Simulation summary

With PET-OMat-S (machine-learned potential), we obtain for monoclinic Mg2SSe in Cm, #8 a mean atomic volume of 25.0 Å3/atom.

With CHGNet 0.3.0 (machine-learned potential), we obtain for body-centered cubic As a mean atomic volume of 19.2 Å3/atom. Measurements on As (R-3m) find a volume of 21.30 Å³/atom (4 K, diffraction).

With PBEsol, we obtain for tetragonal Mg2GeSiP4 in I-4, #82 (P = 10 GPa) a mean atomic volume of 18.2 Å3/atom.

With PET-MAD-S 1.6 (machine-learned potential), we obtain for CaZrPd4Bi2 in R-3m a mean atomic volume of 20.6 Å3/atom.

With optB88-vdW, we obtain for trigonal WMoSe2Te2 in P3m1, #156 a mean atomic volume of 24.3 Å3/atom.

Calculations on tetragonal Pb2ZrHfO6 in P4/mmm, #123 with PBE yield a mean atomic volume of 14.5 Å3/atom.

Calculations on trigonal Ga2AlSb3 in P3m1, #156 ((10-10)-plane biaxial strain: +2%) with r2SCAN yield a mean atomic volume of 29.9 Å3/atom.

With MACE-MPA-0 (machine-learned potential), we obtain for orthorhombic Na2ZnO2 in Ibam, #72 a mean atomic volume of 13.9 Å3/atom.